Simulation summary

compound & space group & experimental value & method & result \\
\hline
PdAuBi2 & P-3m1 & - & DFT-r2SCAN & Drude plasma frequency in the a direction 6.8 eV; c-axis plasma frequency 5.3 eV \\
ScTe4 & P4/mcc & - & PBEsol+SOC & Drude plasma frequency in the a direction 3.8 eV; c-axis plasma frequency 0.79 eV \\
Hf4GaGe & I422 & - & PBEsol+SOC & Drude plasma energy 3.5 eV; root mean square electron velocity on the Fermi surface 0.37 ×10⁶ m/s; total DOS at the Fermi level (both spins) 0.67 per eV per atom; electron–phonon coupling constant λ 0.34; transport electron-phonon coupling constant 0.36; energy below which phonons contribute 50% of the transport coupling constant λtr 13 meV \\
Ta2C & Pnnm & - & PBEsol+SOC & Drude plasma energy 2.5 eV; root mean square electron velocity on the Fermi surface 0.37 ×10⁶ m/s; total DOS at the Fermi level (both spins) 0.24 per eV per atom; electron–phonon coupling constant λ 0.21; transport electron-phonon coupling constant 0.22; energy below which phonons contribute 50% of the transport coupling constant λtr 19 meV \\
MgRhIr2 & Imm2 & - & PBEsol+SOC & Drude plasma frequency in the a direction 6.6 eV; plasma frequency along the b axis 3.5 eV; c-axis plasma frequency 4.9 eV \\
Ba4Nb3O10 & I4/mmm & - & DFT-r2SCAN & Drude plasma frequency in the a direction 4.1 eV; c-axis plasma frequency 1.5 eV \\
LaRhSn & P-62m & - & DFT-r2SCAN & Drude plasma frequency in the a direction 2.6 eV; c-axis plasma frequency 2.9 eV \\
ScCu2 & I4/mmm & - & DFT-r2SCAN & Drude plasma energy 4.7 eV; root mean square electron velocity on the Fermi surface 0.58 ×10⁶ m/s; electron–phonon coupling-weighted log-average phonon energy ħω_log 15 meV; ħω̄_2 20 meV; product λ⟨ω²⟩ of electron-phonon coupling strength and mean-square phonon energy 91 meV²; phonon energy at which the cumulative electron-phonon coupling λ(ω) reaches half its total 16 meV \\
NiAs-type ScTe & P63/mmc & - & PBEsol+SOC & Drude plasma frequency in the a direction 2.9 eV; c-axis plasma frequency 3.7 eV \\
Ca2Pt3CuSi4 & P-4m2 & - & DFT-r2SCAN & Drude plasma frequency in the a direction 5.7 eV; c-axis plasma frequency 2.8 eV \\
Sc4ZnAl3 & R-3m & - & DFT-r2SCAN & Drude plasma frequency in the a direction 3.5 eV; c-axis plasma frequency 3.4 eV \\
Y2Au3GaAl4 & P-4m2 & - & DFT-r2SCAN & Drude plasma energy 5.2 eV; root mean square electron velocity on the Fermi surface 0.76 ×10⁶ m/s; total DOS at the Fermi level (both spins) 0.35 per eV per atom; electron–phonon coupling constant λ 0.42; transport electron-phonon coupling constant 0.43; energy below which phonons contribute 50% of the transport coupling constant λtr 12 meV \\
Ti4CO & I41md & - & DFT-r2SCAN & Drude plasma frequency in the a direction 2.3 eV; c-axis plasma frequency 3.4 eV \\
pyrite-type CuTe2 & - & electron–phonon coupling constant 0.5 (by McMillan's formula, from Tc and the Debye temperature) & DFT-r2SCAN & Drude plasma energy 3.3 eV; root mean square electron velocity on the Fermi surface 0.42 ×10⁶ m/s; total DOS at the Fermi level (both spins) 0.57 per eV per atom; electron–phonon coupling constant λ 0.61; transport electron-phonon coupling constant 0.65; energy below which phonons contribute 50% of the transport coupling constant λtr 8.3 meV \\
Sr3Ir4Ga4 & I-43m & - & DFT-r2SCAN & Drude plasma energy 2.3 eV; root mean square electron velocity on the Fermi surface 0.32 ×10⁶ m/s; electron–phonon coupling-weighted log-average phonon energy ħω_log 11 meV; ħω̄_2 14 meV; product λ⟨ω²⟩ of electron-phonon coupling strength and mean-square phonon energy 69 meV²; phonon energy at which the cumulative electron-phonon coupling λ(ω) reaches half its total 12 meV \\
LaPdGa6 & P4/mmm & - & DFT-r2SCAN & Drude plasma energy 4.7 eV; root mean square electron velocity on the Fermi surface 0.75 ×10⁶ m/s; total DOS at the Fermi level (both spins) 0.29 per eV per atom; electron–phonon coupling constant λ 0.47; transport electron-phonon coupling constant 0.45; energy below which phonons contribute 50% of the transport coupling constant λtr 11 meV \\